Computed values

r²SCAN gives AgAlTe4Zn2 (Pmn21) a bulk elastic modulus of 48 GPa.
r2SCAN+U+rVV10 predicts that CaCl2Co2O8Te3 (P21/c) has a bulk elastic modulus of 42 GPa.
r²SCAN gives N3OReTaZn (P-4m2) a bulk elastic modulus of 228 GPa.
r²SCAN gives Bi7ILa7O32Y (P1) a bulk elastic modulus of 118 GPa.
r²SCAN predicts that CuGe2Zr (P4/nmm) has a bulk elastic modulus of 126 GPa.
r²SCAN gives MgSbZr (P4/nmm) a bulk elastic modulus of 75 GPa.
r2SCAN+rVV10 gives GdIn13Se21 (P3) a bulk elastic modulus of 35 GPa.
r2SCAN+rVV10 gives HgSn13Se26 (P-1) a bulk elastic modulus of 32 GPa.
r²SCAN gives uranium trialuminide (I4/mmm) a bulk elastic modulus of 75 GPa.
r²SCAN predicts that AsLaZr (P4/nmm) has a bulk elastic modulus of 76 GPa.
r²SCAN gives K2Ba3O4 (R-3m) a bulk elastic modulus of 41 GPa.
r2SCAN+rVV10 gives CoGa2S4 (I-4) a bulk elastic modulus of 53 GPa.
r2SCAN+rVV10 predicts that Bi2Ge3O9 (P63/m) has a bulk elastic modulus of 58 GPa.
r²SCAN predicts that As2BaRu2 (P4/nmm) has a bulk elastic modulus of 88 GPa.
r²SCAN predicts that B4CsO6 (R-3) has a bulk elastic modulus of 44 GPa.
r²SCAN gives As2Mg4Te (I-4m2) a bulk elastic modulus of 46 GPa.
r²SCAN gives η-Hf3N2 (R-3m) a bulk elastic modulus of 223 GPa.
r2SCAN+rVV10 gives I6Mg2Sn (P-31m) a bulk elastic modulus of 17 GPa.
r2SCAN+rVV10 predicts that As3Ti3V2 (P63/mcm) has a bulk elastic modulus of 155 GPa.
PBEsol gives Ba6Mg23 (Fm-3m) a bulk elastic modulus of 26 GPa.
r²SCAN predicts that As3Co2Fe (Pnma) has a bulk elastic modulus of 132 GPa.
r2SCAN+rVV10 gives Be7N9OP3 (Pmc21) a bulk elastic modulus of 234 GPa.
r²SCAN gives KBa3Cu8S8 (Pm) a bulk elastic modulus of 57 GPa.
r²SCAN gives Ta2Mo16H3Te24 (P-1) a bulk elastic modulus of 37 GPa.
r²SCAN gives CoNNi7Se15 (Cm) a bulk elastic modulus of 76 GPa.
r²SCAN predicts that Sc2TaN3 (P63/mmc) has a bulk elastic modulus of 266 GPa.
Measurements on CoFe (Pm-3m) find a bulk modulus of 188 GPa (300 K). r²SCAN gives CsCl-type CoFe a bulk elastic modulus of 201 GPa.
r²SCAN predicts that Ni3Pt9ScTi3 (P4/mmm) has a bulk elastic modulus of 235 GPa.
r²SCAN gives Mn2FeCo5Sn2 (I4/mmm) a bulk elastic modulus of 116 GPa.
r²SCAN gives Hf3Te2 (I4/mmm) a bulk elastic modulus of 42 GPa.
r²SCAN predicts that Mn2NaSi2Te6 (P-31c) has a bulk elastic modulus of 39 GPa.
r2SCAN+rVV10 predicts that AgTe2Y (P-421m) has a bulk elastic modulus of 47 GPa.